Calculated properties

At the SevenNet-l3i5+D3(BJ) (machine-learned potential) level, MoGaO4F [P4/nmm] shows a V/N of 13.4 Å3/atom.
At the r²SCAN+rVV10 level, MnS2 [R-3m] shows a V/N of 20.1 Å3/atom. When MnS2 (Pa-3) is measured, the volume is 18.76 Å³/atom (diffraction).
According to PBEsol, Mg2SSe [I-42d] has a V/N of 24.3 Å3/atom.
At the r2SCAN level, GaPtMo6 [Pm-3] shows a V/N of 15.3 Å3/atom.
According to PBEsol, Pd2Cr5V [P-4m2] has a V/N of 12.3 Å3/atom.
At the PBEsol level, NbCa5O6 [C2/m] shows a V/N of 12.7 Å3/atom.
At the r²SCAN+D3(BJ) level, RuNb5 [P4/mmm] shows a V/N of 16.9 Å3/atom.
According to MS-PBEl, PtK2Te2 [Immm] has a V/N of 34.2 Å3/atom.
At the HSE06 level, In4CaSr2O9 [R32] shows a V/N of 14.4 Å3/atom.
According to PBEsol, Ni5Co3Ti [Imm2] has a V/N of 10.8 Å3/atom.
At the vdW-DF3-opt2 level, Cu2BaSi [Pmmn] shows a V/N of 20.7 Å3/atom.
According to r2SCAN, ordered Cd0.4Hg0.6Se0.4Te0.6 [Cm] has a V/N of 33.0 Å3/atom.
According to PBEsol, NiPdPtCo [I-4m2] has a V/N of 12.8 Å3/atom.
At the PBEsol level, CoNb3Ta5 [Imm2] shows a V/N of 16.7 Å3/atom.
At the r2SCAN level, Ta2HfC2 [Immm] shows a V/N of 13.7 Å3/atom.
According to HSE06, Ag2SrTeS [Cmcm] has a V/N of 26.2 Å3/atom.
At the HSE06+D3 level, ordered SnS0.5Se1.5 [R-3m] shows a V/N of 26.4 Å3/atom.
At the PET-MAD-S 1.6 (machine-learned potential) level, SnPd2P [Pnma] shows a V/N of 17.9 Å3/atom.
At the PET-OMAD-S (machine-learned potential) level, Sr2Ca2Bi2S [Fmmm] shows a V/N of 33.0 Å3/atom.
At the PBEsol level, Ga4Al3MnCo8 [Pm-3m] shows a V/N of 11.3 Å3/atom.
At the PBEsol level, AuHfN [I4/mmm] shows a V/N of 15.9 Å3/atom.
According to PBEsol, Zn4SSePo2 [I-42m] has a V/N of 25.5 Å3/atom.
At the PET-OMat-S (machine-learned potential) level, CdCu2I4 [Fmm2] shows a V/N of 34.2 Å3/atom.
According to r2SCAN, ZnSc2 [I4/mmm] has a V/N of 20.9 Å3/atom.
At the r²SCAN+D3(BJ) level, InSbSe [Pm] shows a V/N of 33.5 Å3/atom.
At the r²SCAN+D3(BJ) level, In3Ga3SSe5 [Cm] shows a V/N of 26.7 Å3/atom.
At the HSE06 level, ordered Cd0.8Mg0.2S0.6Te0.4 [Cm] shows a V/N of 28.7 Å3/atom.
At the HSE06 level, Ni2Hf3Ge4 [C2/m] shows a V/N of 16.1 Å3/atom.
According to EAM (force field), TiPdAu2 [Pmmn] has a V/N of 16.9 Å3/atom.
According to PBEsol, AlAuSc [P-62c] has a V/N of 18.1 Å3/atom.
According to LDA, Li8O2BrCl3 [Amm2] has a V/N of 12.7 Å3/atom.
According to r2SCAN, Li2BeSn [F-43m] has a V/N of 14.7 Å3/atom.